{"formula": "Ca2NiH4", "sg": "Cmmm, orthorhombic", "xc": "PBE", "density of states within about 0.4 eV of the Fermi level [states/eV per atom]": 0.303}
{"formula": "Sn4SSe3", "sg": "Cm, monoclinic", "xc": "MACE-MPA-0 (machine-learned potential)", "remark": "doubtful: it includes the strain energy of another functional's geometry", "energy relative to the Pm order [meV/atom]": -1.585}
{"formula": "Cu3GeO4", "sg": "Cm, monoclinic", "xc": "rev-vdW-DF2", "volume [Å³/atom]": 11}
{"formula": "YSc2GaN4", "sg": "Cm, monoclinic", "xc": "PET-OMat-S+D3(BJ) (machine-learned potential)", "volume [Å³/atom]": 12}
{"formula": "K3Cd2Cl7", "sg": "I4/mmm, tetragonal", "xc": "LDA", "volume [Å³/atom]": 27}
{"formula": "Al2SiGeO7", "sg": "Cm, monoclinic", "xc": "MACE-MPA-0+D3(BJ) (machine-learned potential)", "remark": "without LO-TO splitting", "highest zone-center phonon [cm-1]": 1098}
{"formula": "Pb3Mn2O7", "sg": "I4/mmm, tetragonal", "xc": "r2SCAN", "largest spin moment on one atom [μB]": 3.050}
{"formula": "Mo2Si3Ge", "sg": "Amm2", "xc": "PET-OMAD-S (machine-learned potential)", "remark": "without LO-TO splitting", "highest zone-center phonon [cm-1]": 388}
{"formula": "HfZr3O8", "sg": "C2/c, monoclinic", "xc": "PBE", "calculated band gap [eV]": 4.1}
{"formula": "WMoSe6", "sg": "Amm2, orthorhombic", "xc": "HSE03", "calculated band gap [eV]": 0.0}
{"formula": "LuTaO4", "sg": "I-4m2, tetragonal", "lab value": "LuTaO4 (P2/c): volume = 11.92 Å³/atom (diffraction)", "xc": "WC", "volume [Å³/atom]": 14}
{"formula": "ScB3N4", "sg": "Imm2, orthorhombic", "xc": "PET-OMAD-S (machine-learned potential)", "remark": "doubtful: it includes the strain energy of another functional's geometry", "formation energy [eV/atom]": -0.5}
{"formula": "GaAl4P5", "sg": "Imm2, orthorhombic", "xc": "PBEsol+D3", "remark": "doubtful: it includes the strain energy of another functional's geometry", "formation energy [eV/atom]": -0.5}
{"formula": "PbZnS2", "sg": "R-3m, rhombohedral", "xc": "LDA", "formation energy [eV/atom]": -0.6}
{"formula": "Y2InGaO6", "sg": "P-6m2, hexagonal", "case": "uniaxially strained by +2% along [11-20], zero transverse strain", "xc": "r2SCAN", "electron effective mass [m_e]": 0.40}
{"formula": "ReMoS2Te2", "sg": "P3m1", "xc": "LDA", "remark": "doubtful: it includes the strain energy of another functional's geometry", "formation energy [eV/atom]": -0.4}
{"formula": "InS", "case": "2D sheet", "xc": "PBEsol", "ionization potential [eV]": 6.4}
{"formula": "SnPbGeSi3N8", "sg": "Pm, monoclinic", "case": "+2% equibiaxial strain in (001)", "xc": "PBE", "lattice constant a [Å]": 8.144, "lattice constant b [Å]": 3.191, "lattice constant c [Å]": 8.075, "density [g/cm³]": 5.331, "mean distance to the nearest neighbour [Å]": 1.818, "shortest distance from Pb to its first shell of neighbours [Å]": 2.081}
{"formula": "Sr4PrMn5O15", "sg": "C2/m", "xc": "PBE+U", "lattice constant a [Å]": 16.47, "lattice constant b [Å]": 5.480, "lattice constant c [Å]": 6.712, "β of the conventional cell [°]": 105.9}
{"formula": "PtNiSi2", "sg": "Pmc21", "case": "-2.4% biaxial strain in the (100) plane", "xc": "PET-OMat-S (machine-learned potential)", "volume [Å³/atom]": 13}
{"formula": "SnBiSbSe4", "sg": "R3m, rhombohedral", "case": "uniaxial strain ε = -1% along [0001]", "xc": "r2SCAN", "density of states within about 0.2 eV of the Fermi level [states/eV per atom]": 0.345, "energy relative to the unstrained cell [meV/atom]": 0.149, "uniaxial stress, positive in tension [GPa]": -0.166}
{"formula": "Ba3Ti2PbO9", "sg": "Amm2, orthorhombic", "case": "P = 4 GPa", "xc": "PBE", "electron effective mass [m_e]": 0.48}
{"formula": "SrPbTi2O6", "sg": "Pmm2, orthorhombic", "xc": "PBEsol", "bulk modulus [GPa]": 127}
{"formula": "Li4CaN2", "sg": "I41/amd", "xc": "MACE-MPA-0 (machine-learned potential)", "lowest optical phonon at the zone centre (negative if imaginary) [cm⁻¹]": 92.43}
{"formula": "BaTiO3", "sg": "Pm-3m, cubic", "case": "cell parameters taken from BaTaO3", "lab value": "unstrained BaTiO3 (cubic perovskite, Pm-3m): bulk modulus = 200 GPa", "xc": "BLYP", "bulk modulus [GPa]": 107}
{"formula": "Cd2SSe", "sg": "P-4m2, tetragonal", "case": "strained +2.4% in shear between [100] and [001]", "xc": "PBE0@PBE", "calculated band gap [eV]": 2.3}
{"formula": "SnSi5C6", "sg": "P3m1", "xc": "SevenNet-l3i5 (machine-learned potential)", "shear modulus (Hill average) [GPa]": 115.0, "Young's modulus (Hill average) [GPa]": 291.4, "elastic constant C11 [GPa]": 379.6, "elastic constant C12 [GPa]": 158.2, "elastic constant C13 [GPa]": 95.16, "elastic constant C33 [GPa]": 420.3}
{"formula": "SnSiO4", "sg": "Pmn21, orthorhombic", "xc": "SCAN", "formation energy [eV/atom]": -2.3}
{"formula": "WMoO6", "sg": "P21, monoclinic", "case": "strained +1.12% in shear between [100] and [010]", "xc": "PET-OMat-S (machine-learned potential)", "energy relative to the unstrained cell [meV/atom]": 0.295, "shear stress [GPa]": 0.617}
{"formula": "NbWHf2O8", "sg": "Cm, monoclinic", "xc": "LDA", "remark": "doubtful", "density of states within about 0.4 eV of the Fermi level [states/eV per atom]": 0.227}
{"formula": "GaVO2Se2", "sg": "P-6m2, hexagonal", "xc": "LDA", "remark": "doubtful", "density of states within about 0.2 eV of the Fermi level [states/eV per atom]": 0.485}
{"formula": "In6GaPAs6", "sg": "R3m, rhombohedral", "xc": "PET-OMat-S (machine-learned potential)", "volume [Å³/atom]": 28}